DFT results

According to RPBE, NbS$_2$Cl$_2$ in C2/m, no. 12 (remark: it relaxed far from the starting structure) has a formation enthalpy of -0.98 eV atom⁻¹.

At the r2SCAN+U level, Tb$_3$Fe$_5$O$_{12}$ garnet shows a bulk modulus of 168 GPa.

At the HSE06+D3 level, pyrite-type MnSe$_2$ (remark: D3 may have made this false) shows a cell volume per atom of 21.1 Å3/atom. Measurements on it find a volume of 22.02 Å³/atom (diffraction).

At the HSE06 level, melilite-type Sr$_2$CdGe$_2$OS$_6$ shows a calculated minimum direct band gap of 3.65 eV. In experiments on it, the band gap is 3.13 eV (powder, 295 K, diffuse reflectance).